Simulation summary

r²SCAN+U predicts that CrO(OH) (chromium oxyhydroxide) in Pmn21, No. 31 has a B0 of 182 GPa. Experimentally, CrO(OH) (Pmn21) has a bulk modulus of 191 GPa (300 K, synchrotron X-ray diffraction to 6.2 GPa).
DFT-r2SCAN predicts that MgF2 (magnesium fluoride) in P-6m2, No. 187 has a B0 of 82 GPa. In the lab, MgF2 (rutile, P42/mnm) shows a bulk modulus of 100.93 GPa (polycrystal, 298 K, adiabatic, ultrasonic pulse).
DFT-r2SCAN gives Ti2O (dititanium oxide) in Pnnm, No. 58 a B0 of 197 GPa.
DFT-r2SCAN gives Cu3Co2Se4 in P-42m, No. 111 a B0 of 70 GPa.
DFT-r2SCAN predicts that CaMnNbN3 in Cc, No. 9 has a B0 of 115 GPa.
DFT-r2SCAN gives Fe2MnAl in Amm2 a B0 of 147 GPa.
DFT-r2SCAN predicts that LiAlH4 in P21/c has a B0 of 43 GPa.
DFT-r2SCAN gives BC8N in Cc, No. 9 a B0 of 142 GPa.
DFT-r2SCAN gives NiAs-type NiTe in P63/mmc a B0 of 107 GPa. Experimentally, it has a bulk modulus of 103 GPa.
DFT-r2SCAN gives YFeAl in Imma, No. 74 a B0 of 82 GPa.
r²SCAN+U gives ScTiO3 in R-3 a B0 of 195 GPa.
DFT-PBEsol predicts that AuAl in P21/m, No. 11 has a B0 of 119 GPa.
DFT-PBEsol predicts that NaTi2VN4 in R-3m has a B0 of 193 GPa.
DFT-r2SCAN gives Cu4VSe4 in P-43m a B0 of 74 GPa.
DFT-r2SCAN gives FeRu3 in P63/mmc, No. 194 a B0 of 261 GPa.
DFT-r2SCAN predicts that Ba3SeO6 in R-3, No. 148 has a B0 of 106 GPa.